{"formula": "Bi2S2Te", "sg": "Immm", "xc": "rev-vdW-DF2", "remark": "doubtful", "average electron effective mass [m0]": 0.15}
{"formula": "C₁₄H₈CuN₆O₂", "sg": "P1̄", "case": "at 3 GPa", "xc": "PBEsol+D3(BJ)", "maximum local spin moment [μ_B]": 0.446}
{"formula": "MgV2O2F8", "sg": "C2/m", "case": "+2% biaxial strain in the (001) plane", "xc": "CAM-B3LYP", "calculated VBM–CBM gap [eV]": 8.8}
{"formula": "AsBr₂ClSr₃", "sg": "P4/mmm", "case": "+0.5% biaxial strain in the (001) plane", "xc": "DFT-PBEsol", "average volume per atom [Å³ per atom]": 33}
{"formula": "C₆HCl₂N₃O₆", "sg": "C2", "case": "at 1.5 GPa", "xc": "HSE06+D3", "remark": "doubtful", "average electron effective mass [m0]": 3.79}
{"formula": "CoMnRhSi", "sg": "F4̄3m", "xc": "HSE12", "net magnetic moment μ [μB/atom]": 1.3}
{"formula": "V7Fe", "sg": "I4/mmm", "xc": "DFT-PBEsol", "remark": "without LO-TO splitting", "top zone-centre optical mode [cm⁻¹]": 310}
{"formula": "ordered Mo₀.₅W₀.₅S₁.₇₅Te₀.₂₅", "sg": "P3m1", "case": "+0.8% uniaxial strain along [11-20]", "xc": "rev-vdW-DF2", "average electron effective mass [m0]": 0.45}
{"formula": "Cd₃PbS₃Te", "sg": "R3m", "xc": "DFT-r2SCAN", "formation enthalpy [eV per atom]": -0.6}
{"formula": "InPd₅Sb", "sg": "P4/mmm", "xc": "BEEF-vdW", "average volume per atom [Å³ per atom]": 18}
{"formula": "ScTiMn4", "sg": "F-43m", "case": "spins up-up-down-down", "xc": "WC", "net magnetic moment μ [μB/atom]": 0.0}
{"formula": "tin telluride (SnTe)", "sg": "I4/mmm", "case": "on the lattice of PbTe", "xc": "DFT-HSE06", "calculated VBM–CBM gap [eV]": 0.5, "measured": "unstrained SnTe (Fm-3m): band gap 0.2 eV"}
{"formula": "CaGa₂Se₂Te₂", "sg": "Cccm", "case": "+3.6% biaxial strain in the (001) plane", "xc": "DFT-r2SCAN", "average electron effective mass [m0]": 0.37}
{"formula": "C₉H₃Cl₂NO₂S", "sg": "C2/c", "case": "at 4.5 GPa", "xc": "rVV10", "average electron effective mass [m0]": 3.25}
{"formula": "Ni₂O₆Sr", "sg": "P3̄1m", "xc": "PET-OMat-S (machine-learned potential)", "lowest zone-center optical phonon frequency (negative if imaginary) [cm⁻¹]": 122.7}
{"formula": "CaSe₂", "sg": "C2/c", "xc": "PET-OMAD-S (machine-learned potential)", "isotropic shear modulus μ (Hill approximation) [GPa]": 15.56, "Young's modulus (Voigt–Reuss–Hill average) [GPa]": 41.84, "Hill-averaged Poisson ratio": 0.345, "polycrystalline longitudinal sound velocity [km s⁻¹]": 3.844, "polycrystalline transverse sound velocity [km s⁻¹]": 1.872, "θ_D from the mean sound velocity [K]": 215.0}